DFT results

## Ge2SiP3 (Cm, No. 8), ultrathin sheet, 1 layer thick
RPBE+D3 results
computed smallest direct gap: 1.833 eV

## ordered Zr0.5Ti0.5O2(010) (P2/c, No. 13), 11.0 Å thick film
PBE results
electron affinity: 2.8 eV

## Cd3Zn2S5 (Cm)
PBE results
lattice constant a: 13.40 Å
lattice constant b: 4.031 Å
lattice constant c: 9.952 Å
density: 4.440 g/cm³
mean distance to the nearest neighbour: 2.440 Å
β of the conventional cell: 119.0 °

## 1T-tin(IV) selenide (P-3m1, No. 164), ultrathin sheet, 1 layer thick
PBE+D3 results
ionization energy: 6.1 eV

## L11 PtAg (R-3m)
PBE results
density of states within about 0.2 eV of the Fermi level: 0.414 states/eV per atom
mean Fermi velocity: 8.232 10⁵ m/s

## Mo (Im-3m), (110) surface, 11.2 Å film
LDA results
work function: 5.1 eV
expt.: work function 4.95 eV ((110) face)

## RuNi (P4/mmm), (101) surface, 6.4 Å film
PBE results
surface energy: 2.0 J/m²

## Rb5Ca2As3 (I4/mmm, No. 139)
PET-MAD-S 1.6+D3(BJ) (machine-learned potential) results
formation energy: -0.8 eV per atom

## InAlCTe (R3m, No. 160), neutral vacant Te site, relative to the pure elements, supercell of 28 atoms
PBEsol results
remark: doubtful
formation energy: -1.0 eV

## thortveitite-type yttrium pyrosilicate(110), 5.4 Å thick film
PBEsol results
ionization energy: 6.2 eV

## Hf2Zr2CN3 (P-6m2, No. 187)
PBEsol results
density of states within about 0.4 eV of the Fermi level: 0.266 states/eV per atom

## VCl3 (vanadium(III) chloride) (R-3, No. 148), ultrathin sheet, 2 ML
revPBE results
work function: 5.7 eV

## cubic cadmium selenide(110) (F-43m, No. 216), 8.6 Å thick film
LDA results
electron affinity: 4.7 eV
expt.: CdSe (hexagonal, P63mc): electron affinity 4.95 eV

## RuIr6 (C2/m, No. 12), neutral vacant Ir site (next to 10 Ir and 2 Ru), supercell of 28 atoms
PBEsol results
mean outward shift of the defect site's first shell of neighbours: -0.024 Å
largest shift of a host atom: 0.038 Å

## FeB-type manganese monoboride
LDA results
density of states within about 0.2 eV of the Fermi level: 0.666 states/eV per atom
spin polarisation near the Fermi level: 29.56 %
largest spin moment on one atom: 1.752 μB

## zincblende Si0.5Ge0.5(110), H-terminated 3.9 Å slab
r2SCAN results
electron affinity: 2.7 eV

## PaSO (F-43m, No. 216), S-site P, 1/8 substitution
r2SCAN results
substitution energy: 1.4 eV

## Zr2N(100) (P4_2/mnm, No. 136), 5.4 Å thick film
PBEsol results
work function: 3.5 eV

## SnGe3S2Se2 (Pm, No. 6)
MACE-MPA-0 (machine-learned potential) results
remark: doubtful: it includes the strain energy of another functional's geometry
formation energy: -0.3 eV per atom

## ScGaO3 (Pnma, No. 62)
CHGNet 0.3.0 (machine-learned potential) results
volume: 10 Å³ per atom

## SnGe2SiO8 (C2, No. 5)
MACE-MPA-0 (machine-learned potential) results
formation energy: -2.0 eV per atom

## ZrWC(11-20) (P3m1, No. 156), 6.2 Å thick film
PBEsol results
surface energy: 2.9 J/m²

## L10 AgAu (P4/mmm)
EAM (force field) results
shear modulus (Hill average): 34.50 GPa
Young's modulus (Hill average): 95.48 GPa
energy of mixing from Au and Ag in the Fm-3m structure: 1.001 meV/atom

## InGa2AlO6 (R3, No. 146), Al-site Mg, 1/4 substitution
revPBE results
remark: doubtful: it includes the strain energy of another functional's geometry
substitution energy: 2.7 eV